Simulation summary

## rhombohedral MgZn3S2Te2 (space group R3m)
r²SCAN results
length of lattice vector a: 4.132 Å
lattice parameter c: 40.22 Å
mass density: 4.522 g cm⁻³
average distance from each atom to its closest neighbor: 2.476 Å

## tetragonal Ag2HgGeS4 (space group I-42m), -1% biaxial strain in the (001) plane
HSE results
length of lattice vector a: 5.569 Å
lattice parameter c: 11.96 Å
mass density: 5.526 g cm⁻³
average distance from each atom to its closest neighbor: 2.356 Å
minimum first-shell distance around Ge: 2.231 Å
first-shell Ge bond distance (max.): 2.231 Å
measured: unstrained Ag2HgGeS4 (orthorhombic): density 5.629 g/cm³ (X-ray density)

## rhombohedral Cd2Zn3O5 (space group R3m)
r²SCAN results
length of lattice vector a: 3.328 Å
lattice parameter c: 42.02 Å
mass density: 6.192 g cm⁻³
average distance from each atom to its closest neighbor: 1.999 Å

## orthorhombic CaGeO3 perovskite, -0.5% uniaxial strain along [001]
r²SCAN results
length of lattice vector a: 5.291 Å
cell length b: 7.462 Å
lattice parameter c: 5.235 Å
mass density: 5.165 g cm⁻³
average distance from each atom to its closest neighbor: 1.983 Å
minimum first-shell distance around O: 1.898 Å
measured: CaGeO3 (Pnma): a = 5.27, b = 7.447, c = 5.261 Å (single crystal, 295 K, single-crystal X-ray diffraction, on the paper's own axes); unstrained CaGeO3 (perovskite, Pnma): density 5.17 g/cm³

## monoclinic GaAlS2Se (space group Cm), -2.4% uniaxial strain along [010]
r²SCAN results
length of lattice vector a: 12.43 Å
cell length b: 3.658 Å
lattice parameter c: 5.531 Å
mass density: 3.506 g cm⁻³
average distance from each atom to its closest neighbor: 2.256 Å
minimum first-shell distance around S: 2.180 Å

## rhombohedral NaLi2MoF6 (space group R-3), -1.5% uniaxial strain along [0001]
HSE results
length of lattice vector a: 5.345 Å
lattice parameter c: 14.69 Å
mass density: 3.383 g cm⁻³
average distance from each atom to its closest neighbor: 1.931 Å
minimum first-shell distance around F: 1.872 Å
first-shell F bond distance (max.): 2.417 Å

## langasite-type Ca3Ga3Si2TaO14
r²SCAN results
length of lattice vector a: 8.105 Å
lattice parameter c: 4.978 Å
mass density: 4.635 g cm⁻³
average distance from each atom to its closest neighbor: 1.818 Å
measured: a = 8.098, c = 4.977 Å (single crystal, 100 K, single-crystal X-ray diffraction), density 4.63 g/cm³ (langasite type, single crystal, 298 K)

## α-cristobalite SiO2 (space group P41212), -0.5% biaxial strain in the (001) plane
HSE results
length of lattice vector a: 5.051 Å
lattice parameter c: 7.081 Å
mass density: 2.209 g cm⁻³
average distance from each atom to its closest neighbor: 1.609 Å
minimum first-shell distance around O: 1.609 Å
first-shell O bond distance (max.): 1.609 Å
measured: unstrained SiO2 (cristobalite, P41212): density 2.26 g/cm³ (X-ray density, phase in fly ash sintered at 1200 C, X-ray diffraction); unstrained SiO2 (low-cristobalite, P41212): a = 4.979, c = 6.95 Å

## triclinic HfTiS2Se2 (space group P1)
r²SCAN+D3(BJ) results
length of lattice vector a: 3.587 Å
cell length b: 6.216 Å
lattice parameter c: 6.958 Å
mass density: 5.594 g cm⁻³
average distance from each atom to its closest neighbor: 2.478 Å
mean nearest-neighbour (NN) distance of titanium for a coordination number of 6: 2.510 Å

## orthorhombic SrZnC2N4 (space group Cmcm)
r²SCAN results
length of lattice vector a: 3.601 Å
cell length b: 19.97 Å
lattice parameter c: 6.366 Å
mass density: 3.381 g cm⁻³
average distance from each atom to its closest neighbor: 1.484 Å
mean nearest-neighbour (NN) distance of zinc for a coordination number of 4: 2.014 Å

## trigonal InGaPBi (space group P3m1)
r²SCAN results
length of lattice vector a: 4.311 Å
lattice parameter c: 7.117 Å
mass density: 6.154 g cm⁻³
average distance from each atom to its closest neighbor: 2.515 Å

## AgCu2AsTe4 (space group I-42m), +0.8% biaxial strain in the (001) plane
r²SCAN results
length of lattice vector a: 6.211 Å
lattice parameter c: 11.68 Å
mass density: 6.046 g cm⁻³
average distance from each atom to its closest neighbor: 2.599 Å
minimum first-shell distance around Te: 2.557 Å
first-shell Te bond distance (max.): 2.781 Å